DFT results

Formula & Space group & System & Method & Volume [Å³ per atom] & expt. \\
\hline
Hg2Li2SrP2 & R-3m & - & DFT-LDA & 19.3 & - \\
monoclinic BaPd$_2$S$_4$ & No. 11 & under biaxial strain of -1.6% in the (001) plane & r²SCAN & 22.1 & - \\
A15 Nb$_3$Sb & - & [001] axis strained uniaxially by +1% & PET-OMat-S (machine-learned potential) & 18.9 & unstrained Nb3Sb (Pm-3n): volume 18.19 Å³/atom (diffraction) \\
trigonal C$_8$Si$_5$Ti$_3$ & No. 156 & under biaxial strain of -2% in the (11$\bar{2}$0) plane & MACE-MPA-0 (machine-learned potential) & 11.2 & - \\
monoclinic sulfur (S) & No. 14 & - & r2SCAN+D3(BJ) & 24.3 & volume 26.50 Å³/atom (diffraction) \\
Al2GeSe & I-42d & -0.8% biaxial strain in the (001) plane & optB88-vdW & 24.7 & - \\
hexagonal gadolinium fluoride (GdF$_3$) & No. 194 & - & r²SCAN & 12.1 & - \\
trigonal O$_6$RuSrTe & No. 149 & - & N12 & 14.0 & - \\
tetragonal AgCuGeTe$_4$Zn & No. 82 & under biaxial strain of -2% in the (001) plane & SOGGA & 27.4 & - \\
orthorhombic palladium monosilicide & - & at a pressure of 1.5 GPa & optPBE-vdW & 15.2 & PdSi (Pnma) at ambient pressure: volume 14.51 Å³/atom (diffraction) \\
monoclinic GeMg$_2$Pb$_3$Se$_8$Sn$_2$ & No. 12 & - & HSE & 25.9 & - \\
tetragonal Pt$_6$ScZn & No. 123 & - & SevenNet-l3i5 (machine-learned potential) & 15.7 & - \\
tetragonal GeO$_4$Sn & No. 141 & - & PET-OMat-S+D3(BJ) (machine-learned potential) & 11.7 & - \\
tetragonal AgCu$_2$I$_4$ & No. 111 & under biaxial strain of -1% in the (110) plane & GFN1-xTB (tight binding) & 32.8 & - \\
Mo3ReS6Te2 & Cm & at 2 GPa & rev-vdW-DF2 & 19.0 & - \\
tetragonal vanadium digermanide (VGe$_2$) & No. 139 & - & GGA-PBEsol & 14.3 & - \\
orthorhombic Cu$_3$Mo$_4$ & No. 69 & [001] axis strained uniaxially by +2.4% & GGA-PBEsol & 13.8 & - \\
Mn2PtNi6 & C2/m & - & SevenNet-0 (machine-learned potential) & 11.8 & - \\
tetragonal Au$_{12}$In$_3$Sn & No. 123 & - & r2SCAN+rVV10 & 18.2 & - \\
tetragonal Bi$_4$La$_5$Sb & No. 87 & - & vdW-DF3-opt1 & 35.2 & - \\
Ba6Sr5CaMg4 & C2/m & -1% biaxial strain in the (010) plane & GGA-PBEsol & 45.4 & - \\
tetragonal Ag$_9$Cu & No. 83 & - & GFN1-xTB (tight binding) & 18.4 & - \\
trigonal BiLaO$_3$ & No. 164 & - & GGA-PBEsol & 15.6 & - \\
Sr2WAgO6 & C2/m & +2.4% uniaxial strain along [001] & PET-MAD-S 1.6 (machine-learned potential) & 13.7 & - \\